Computed values

Within r2SCAN meta-GGA, CeSn$_3$ (#221) (remark: doubtful) is found to have an average electron speed at the Fermi level of 3.043 10⁵ m/s. Within PET-OMat-S (machine-learned potential), GaAlAsSb (#25) is found to have a formation enthalpy of -0.24 eV atom⁻¹. nickel disilicide (#225) was studied in DFT (PBEsol), where its ρ$_{calc}$ equals 4.843 g/cm3, its mean nearest-neighbour (NN) spacing equals 2.339 Å, its a equals 5.401 Å and its mean distance between the nickel site and the 8 closest atoms equals 2.339 Å. Experiment gives it a density of 4.83 g/cm³ and a = 5.395 Å (fluorite). Within r2SCAN meta-GGA, a sheet of VCl3 is found to have a largest local spin magnetic moment μ$_{spin}$ of 1.840 μ_B. Li$_2$TaNbO$_6$ (#146) (+2% (0001) biaxial strain) was studied in HSE06@PBE, where its theoretical lowest direct band-gap energy E$_{dir}$ equals 5.973 eV. Within PBE+D3(BJ), thenardite-type silver sulfate is found to have a volume per atom of 13.8 Å³/atom. Experiment gives it a volume of 13.40 Å³/atom (diffraction). Within Stillinger-Weber (force field), Cd4Hg2SSe5 (P3m1) (-1% uniaxial strain along [0001]) is found to have a volume per atom of 27.2 Å³/atom. In$_4$Se$_3$S (#221) (uniaxially strained by +3% along [111], zero transverse strain) was studied in DFT (PBEsol) (remark: doubtful), where its energy relative to the unstrained structure equals 4.697 meV per atom. Within DFT (PBE), Ge3N4 (I-43d) is found to have a theoretical lowest direct band-gap energy E$_{dir}$ of 1.532 eV. Al$_3$B$_3$N$_4$As$_2$ (#156) was studied in PET-OMAD-S+D3(BJ) (machine-learned potential), where its lowest Γ-point phonon frequency excluding acoustic modes (imaginary reported as negative) equals -110.3 cm^-1. GaAl$_3$N$_4$ (#8) (Cm chemical order, 42% hetero-pairs) was studied in DFT (PBEsol), where its ρ$_{calc}$ equals 4.014 g/cm3 and its mean nearest-neighbour (NN) spacing equals 1.898 Å. Within SevenNet-0 (machine-learned potential), Ir$_3$Co$_5$ (#42) (-3.6% (100) biaxial strain) is found to have a volume per atom of 11.9 Å³/atom. Within CHGNet 0.3.0+D3(BJ) (machine-learned potential), HgZnSSe (#156) is found to have a volume per atom of 24.2 Å³/atom. BaRu$_2$As$_2$ (#139) (pressure: 20 GPa) was studied in RPBE, where its electronic DOS in a window of about ±0.2 eV centered on the Fermi energy equals 0.377 states/eV per atom. Mg$_4$PbP$_2$Sb$_2$ (#123) was studied in MACE-MPA-0 (machine-learned potential), where its single-crystal elastic constant C11 equals 71.58 GPa, its single-crystal elastic constant C12 equals 39.43 GPa, its single-crystal elastic constant C13 equals 32.53 GPa, its single-crystal elastic constant C33 equals 51.61 GPa and its single-crystal elastic constant C44 equals -0.52 GPa. Hf$_3$ZrO$_8$ (#115) ([100] axis strained uniaxially by +0.5%) was studied in DFT (PBE), where its theoretical energy gap equals 4.33 eV. Zr$_2$SSe$_3$ (#164) (P-3m1 chemical order, 25% hetero-pairs) was studied in PET-OMat-S (machine-learned potential) (remark: doubtful: it includes the strain energy of another functional's geometry), where its formation enthalpy equals -1.40 eV atom⁻¹. CdZnSe$_2$ (#160) (+3% (0001) biaxial strain) was studied in PET-OMAD-S+D3(BJ) (machine-learned potential), where its energy relative to the unstrained structure equals 13.36 meV per atom and its average in-plane stress (tensile positive) equals 2.820 GPa. IrRh2Co9 (P-62m) (+1.5% biaxial strain in the (0001) plane) was studied in DFT (PBE), where its volume per atom equals 12.2 Å³/atom. MgZnSc$_4$O$_8$ (#216) ([001] axis strained uniaxially by -2.4%) was studied in DFT (PBEsol), where its volume per atom equals 11.8 Å³/atom. Li$_4$NCl (#166) (-1% (0001) biaxial strain) was studied in DFT (PBE) (remark: doubtful), where its reciprocal of the direction-averaged inverse hole effective mass equals 0.979 m0. Within DFT (PBE), Pd$_6$Ge$_2$Si (#189) (P-62m chemical order, 42% hetero-pairs) is found to have a formation enthalpy of -0.57 eV atom⁻¹. Within r2SCAN+rVV10, PZT 50/50 (#123) (remark: doubtful) is found to have an electron effective mass m* of 0.80 m0. Pb$_2$LaTaO$_6$ (#12) was studied in SevenNet-l3i5+D3(BJ) (machine-learned potential), where its bulk modulus K equals 108 GPa.